monoclinic ordered Mg₀.₄Zn₀.₄Cd₀.₂S (space group No. 8) | DFT (r2SCAN) | hole mass (harmonic mean over directions) 0.702 m_e | highest zone-centre vibration of the computed cell 367.1 cm⁻¹ | energy of mixing from Mg2Zn3S5 and Mg2Cd3S5 in the Imm2 structure 4.152 meV/atom
Na2CaSnSTe3 (space group Cm), +2% biaxial strain in the (100) plane | DFT (r2SCAN) | energy relative to the unstrained cell 2.835 meV/atom | mean in-plane stress, positive in tension 0.606 GPa
orthorhombic V₅Ni (space group No. 65), external pressure of 3 GPa | HISS | volume 12.3 Å³/atom
hexagonal MgGeSe₂ (space group No. 186) | DFT-LDA | calculated smallest direct gap 1.892 eV
tetragonal AgHg₂BSe₄ (space group No. 82), +1.6% biaxial (001) strain at constant perpendicular cell length | DFT (r2SCAN) | lowest optical phonon at the zone centre (negative if imaginary) 17.73 cm⁻¹
cubic TiNi₄Ga (space group No. 216) | hybrid DFT (HSE06) | calculated band gap 0.00 eV
monoclinic SnHfS₂Se₂ (space group No. 5) | PET-OMAD-S (machine-learned potential) | volume 27.0 Å³/atom
tetragonal Y₂NiZn (space group No. 123) | rMS-RPBEl (remark: doubtful) | mean Fermi velocity 4.185 10⁵ m/s
monoclinic Pb₃SnTe₄ (space group No. 12) | HISS | volume 33.7 Å³/atom
tetragonal LiAsN₂ (space group No. 122) | DFT (PBEsol) | volume 10.9 Å³/atom
rhombohedral Sr₂CuGa (space group No. 160) | hybrid DFT (HSE06) (remark: without LO-TO splitting) | highest zone-center phonon 164 cm-1
TaTe4 (space group P4/mcc), +1.6% uniaxial strain along [001] | DFT-LDA | volume 28.0 Å³/atom [lab value: unstrained TaTe4 (P4cc): volume = 28.89 Å³/atom (diffraction)]
PtCoO2 (space group R-3m), +3% biaxial strain in the (10-10) plane | r2SCAN+SOC | volume 10.6 Å³/atom
Al3P2N (space group P-4m2) | DFT (r2SCAN) | electron effective mass 0.36 m_e
tetragonal TaPd₂Ni (space group No. 123), biaxially strained by -1.2% in the (001) plane | vdW-DF2 (remark: without LO-TO splitting) | highest zone-center phonon 202 cm-1
orthorhombic Li₂CaCl₂Br₂ (space group No. 65) | DFT-LDA | mean electronic relative permittivity 3.156 | long-wavelength refractive index (mean over directions) 1.777